First-principles data

Crystal	Symmetry	System	Theory	Volume [Å³/atom]	measured
Sn$_{3}$Si$_{7}$	R3m	(0001) biaxial strain, ε = +0.75%	DFT (PBEsol)	24.3	-
Ni4GeSi3	P21	-	DFT (PBEsol)	12.1	-
Sb	Pm-3m	at 1 GPa	LAK	30.9	Sb (Pm-3m) at ambient pressure: volume 31.55 Å³/atom (diffraction)
InSb-I	-	-	PET-OMat-S+D3(BJ) (machine-learned potential)	35.2	volume 33.85 Å³/atom (diffraction)
NaAuO2	C2/m	-	DFT (r2SCAN)	13.3	-
GeSSe	Cc	-	DFT (PBEsol)	25.4	-
SiC	P6$_{3}$/mmc	under uniaxial strain of -2% in the [11$\bar{2}$0] direction	DFT-LDA	8.2	unstrained SiC (R3m): volume 10.33 Å³/atom (diffraction)
SiAs$_{2}$O$_{7}$	P6$_{3}$/m	-	MACE-MPA-0 (machine-learned potential)	13.6	-
karrooite (MgTi2O5)	Cmcm	-	SevenNet-l3i5 (machine-learned potential)	11.7	volume 11.37 Å³/atom (diffraction)
galena (PbS)	Fm$\bar{3}$m	-	MS2	26.3	volume 26.15 Å³/atom (diffraction)
Ir3Ge7-type Mo$_{3}$Sb$_{7}$	-	under 1 GPa	DFT (r2SCAN)	22.1	-
CdHgZn$_{2}$Te$_{4}$	R3m	(0001) biaxial strain, ε = +1.5%	PET-OMAD-S (machine-learned potential)	31.8	-